DFT results

Pca2₁ HfO$_{2}$ with 6.25% La on cation sites, compensated by vacancies on 1.56% of O sites, (111) thin film under +2% biaxial strain, one quasirandom Hf$_{30}$La$_{2}$O$_{63}$ supercell
functional: HSE06 on r2SCAN+rVV10 geometries
remark: not checked against measurements
calculated band gap (counting any defect levels): 5.10 eV

ZrO$_{2}$ (polar orthorhombic, No. 29) doped with Ca and Mo on 3.12% and 3.12% of the cation sites respectively, zero stress, single Zr$_{30}$CaMoO$_{64}$ SQS, homogeneous polarization switching via the tetragonal phase
functional: HSE06 on r2SCAN+rVV10 geometries
calculated band gap (at the transition state): 3.44 eV

zinc blende GaN co-doped with 16.7% Ca and 16.7% Ge on the cation sites, zero external stress, random alloy modelled by one Ga$_{32}$Ca$_{8}$Ge$_{8}$N$_{48}$ SQS
functional: r2SCAN+rVV10
remark: the same calculation in HSE06 missed its lab check
calculated band gap (counting any defect levels): 1.35 eV

vacancy-compensated La-doped Pca2₁ ZrO$_{2}$ (La on 6.25% of cation sites, vacancies on 1.56% of O sites) with the dopants filling adjacent cation planes normal to b in turn, σ = 0, Zr$_{30}$La$_{2}$O$_{63}$ supercell
functional: HSE06
remark: not checked against measurements
calculated band gap (counting any defect levels): 5.05 eV

w-Al$_{0.83}$Sc$_{0.17}$N with mutually compensating cation and nitrogen vacancies (4.17% and 4.17% of the respective sublattices), zero external stress, random alloy modelled by one Al$_{38}$Sc$_{8}$N$_{46}$ SQS
functional: HSE06
remark: this method missed its lab check
calculated band gap (counting any defect levels): 2.00 eV

wurtzite Al0.75Sc0.25N with As on 2.08% of the anion sites, stress-free, one quasi-random Al36Sc12N47As cell
functional: PBEsol
remark: the same calculation in HSE06 missed its lab check
calculated band gap (counting any defect levels): 2.64 eV

HfSrO$_{3}$ in Pnma
functional: HSE06 on r2SCAN+rVV10 geometries
calculated band gap: 5.86 eV
measured: HfSrO3 (Pnma): band gap 6.1 eV (film, spectroscopic ellipsometry)

rutile TiO2 with 2 Al for Ti and 1 O vacancy in 8 formula units, lowest arrangement found, (101) film clamped to the lattice of RuO2, space group P1
functional: DD-PBE0 on r2SCAN+rVV10 geometries
remark: not checked against measurements
calculated band gap: 3.79 eV

gadolinium-doped zinc blende GaN, 33.3 at.% on the cation sublattice, zero external stress, random alloy modelled by one Ga$_{32}$Gd$_{16}$N$_{48}$ SQS
functional: r²SCAN
remark: the same calculation in HSE06 missed its lab check; 4f levels left out
calculated band gap (counting any defect levels): 2.09 eV

monoclinic HfO$_{2}$, space group P21/c, anion-doped with nitrogen (3.12% of anion sites) and containing 1.56% compensating oxygen vacancies, Hf$_{32}$O$_{61}$N$_{2}$ cell, energetically most favorable orientation of this phase when held to the polar phase's (111) plane at +2% equibiaxial strain
functional: r²SCAN
remark: not checked against measurements
calculated band gap (counting any defect levels): 3.89 eV

tetragonal (P42/nmc) phase of Hf$_{0.5}$Zr$_{0.5}$O$_{2}$ doped with Be on 6.25% of cation sites, with 3.12% of the O sites vacant for charge compensation, zero external stress, random alloy modelled by one Hf$_{15}$Zr$_{15}$Be$_{2}$O$_{62}$ SQS
functional: r²SCAN
remark: not checked against measurements; the tetragonal cell has distorted in this method
calculated band gap (counting any defect levels): 4.43 eV

Pca2₁ HfO$_{2}$ with 18.8% La on cation sites, compensated by vacancies on 4.69% of O sites, zero external stress, random alloy modelled by one Hf$_{26}$La$_{6}$O$_{61}$ SQS
functional: HSE06 on r2SCAN+rVV10 geometries
remark: not checked against measurements; the polar phase is strongly distorted
calculated band gap (counting any defect levels): 5.23 eV

wurtzite AlN with La on 16.7% of the cation sites, (0001) film at +1% biaxial strain, one quasi-random Al40La8N48 cell
functional: LDA
remark: the same calculation in HSE06 missed its lab check
calculated band gap (counting any defect levels): 2.35 eV

ZnO in the B4 (wurtzite) structure, (0001) thin film under -1% biaxial strain
functional: HSE06 on r2SCAN+rVV10 geometries
remark: this method missed its lab check
calculated band gap: 2.56 eV

180° domain wall on (010) in polar orthorhombic (Pca21) HfO$_{2}$, tetragonal pattern unchanged, polar layers kept in register, -3% biaxial strain in the plane normal to the polar axis
functional: r2SCAN+rVV10
remark: not checked against measurements
calculated band gap (of a single domain, on the supercell's k-mesh): 4.90 eV
calculated band gap (with the walls, on the supercell's k-mesh): 4.80 eV
valence band edge relative to the single-domain value: 0.14 eV
conduction band edge energy referenced to the single-domain conduction band edge: 0.04 eV

Zn and Si co-doped wurtzite GaN (8.33% and 8.33% of cation sites, respectively), zero stress, single Ga$_{40}$Zn$_{4}$Si$_{4}$N$_{48}$ SQS, homogeneous polarization switching via the nonpolar h-BN-like phase
functional: HSE06 on r2SCAN+rVV10 geometries
calculated band gap (at the transition state): 2.74 eV

Pca2₁ Hf$_{0.5}$Zr$_{0.5}$O$_{2}$ with 6.25% Sr on cation sites, compensated by vacancies on 3.12% of O sites, zero external stress, random alloy modelled by one Hf$_{15}$Zr$_{15}$Sr$_{2}$O$_{62}$ SQS
functional: HSE06 on r2SCAN+rVV10 geometries
remark: not checked against measurements
calculated band gap (counting any defect levels): 5.12 eV

Pca2₁ ZrO$_{2}$ with 3.12% Ba on cation sites, compensated by vacancies on 1.56% of O sites, lattice-matched to the polar phase's (001) plane under +2% biaxial strain, own minimum-energy orientation, cation disorder from a single Zr$_{31}$BaO$_{63}$ SQS
functional: HSE06 on r2SCAN+rVV10 geometries
remark: not checked against measurements
calculated band gap (counting any defect levels): 5.29 eV

Mg and Ti co-doped wurtzite GaN (25% and 25% of cation sites, respectively), zero external stress, random alloy modelled by one Ga$_{24}$Mg$_{12}$Ti$_{12}$N$_{48}$ SQS
functional: HSE06 on r2SCAN+rVV10 geometries
remark: this method missed its lab check
calculated band gap (counting any defect levels): 2.65 eV

Ce-substituted ZrO$_{2}$ with the tetragonal P42/nmc structure and an Ce cation fraction of 12.5%, lattice-matched to the polar phase's (111) plane under +2% biaxial strain, own minimum-energy orientation, cation disorder from a single Zr$_{28}$Ce$_{4}$O$_{64}$ SQS
functional: HSE06 on r2SCAN+rVV10 geometries
remark: not checked against measurements; the tetragonal cell is distorted, and is tetragonal only on average
calculated band gap (counting any defect levels): 3.88 eV

NaCl-type MgO with 4 Be substituted for Mg per 16 formula units, one quasi-random supercell, film orientation: (001), lattice clamped to: VN, film space group: P1
functional: r2SCAN+rVV10
remark: not checked against measurements
calculated band gap: 5.63 eV

Si-substituted ZrO$_{2}$ with the tetragonal P42/nmc structure and an Si cation fraction of 6.25%, lattice-matched to the polar phase's (111) plane under -3% biaxial strain, own minimum-energy orientation, cation disorder from a single Zr$_{30}$Si$_{2}$O$_{64}$ SQS
functional: HSE06 on r2SCAN+rVV10 geometries
remark: not checked against measurements; the tetragonal cell is distorted, and is tetragonal only on average
calculated band gap (counting any defect levels): 5.68 eV

HfO$_{2}$ (polar orthorhombic, No. 29) doped with La and Nb on 6.25% and 6.25% of the cation sites respectively, (001) thin film under +2% biaxial strain, one quasirandom Hf$_{28}$La$_{2}$Nb$_{2}$O$_{64}$ supercell
functional: HSE06 on r2SCAN+rVV10 geometries
remark: not checked against measurements
calculated band gap (counting any defect levels): 4.64 eV

monoclinic (P21/c) HfO2 with Sc on 6.25% of the cation sites and Ta on 6.25% of the cation sites, stress-free, one quasi-random Hf28Sc2Ta2O64 cell
functional: HSE06
remark: not checked against measurements
calculated band gap (counting any defect levels): 5.26 eV